Ti4Ru7As6 (Im-3m)
functional: DFT-r2SCAN
bulk modulus: 209 GPa

Ti2Ru8AlSi5 (P4/mmm, #123)
functional: DFT-r2SCAN
shear modulus μ: 133 GPa
elastic modulus (E): 343 GPa

Ba2LuHfHO5 (Pma2, #28)
functional: r2SCAN+U ΔSCF, scaled to measurement
remark: in a strongly distorted host
est. first 4f-to-5d transition energy of Ce(III) in absorption: 2.34 eV

Ba3Ga6O11(O2) (C2, #5)
functional: DFT-r2SCAN
E_f: -2.29 eV atom⁻¹

LaNiSi2 (Cmcm, #63)
functional: DFT-r2SCAN
mass per unit volume: 5.86 g/cm3
signed distance to the hull of all other phases (positive above): -25 meV per atom
cohesive energy Ec: 5.31 eV atom⁻¹
N(EF): 0.41 per eV per atom

CsCuHg2Si2Te6 (P-1, #2)
functional: r2SCAN+rVV10
atomic volume: 35.3 Å³/atom

Cs3Rb2AgP2 (P63/mmc)
functional: DFT-HSE06
calculated band gap: 0.87 eV

MnCo6Al5 (Cmmm, #65)
functional: DFT-r2SCAN
magnetic moment: 0.00 μ_B/atom

SrRu2As2 (I4/mmm, #139)
functional: DFT-HSE06
calculated band gap: 0.00 eV
experiment: band gap = 0 eV (a metal, no gap)

Mg4Sc5In3S16 (R-3m, #166)
functional: r2SCAN+rVV10
atomic volume: 21.7 Å³/atom

Cs6Pb5InBr18 (P2_1, #4), (10-1) slab
functional: r2SCAN+rVV10
E_surf: 0.24 J m-2

bismuth iron garnet (Bi3Fe5O12)
functional: r2SCAN+U
bulk modulus: 135 GPa

BaMg3Ga2Ge2O10Cl2 (P-1, #2)
functional: DFT-HSE06
HSE06 Fermi surface complexity factor for electrons: 1
smallest principal electron effective mass (HSE06): 0.35 mₑ
largest principal electron effective mass (HSE06): 0.42 mₑ
minimum same-k energy spacing from the lowest conduction band to the next near the conduction band minimum in HSE06: 0.29 eV
assured electron complexity factor (HSE06): 1
assured electron density-of-states effective mass (HSE06): 0.37 mₑ

HgAs2O6 (P-31m, #162)
functional: DFT-r2SCAN
E_f: -1.14 eV atom⁻¹

NaSrSb (P-62m, #189)
functional: DFT-r2SCAN
mass per unit volume: 4.03 g/cm3
signed distance to the hull of all other phases (positive above): -76 meV per atom
cohesive energy Ec: 2.84 eV atom⁻¹

Mg3Sc2GeS4 (C2/m, #12)
functional: DFT-r2SCAN
atomic volume: 18.7 Å³/atom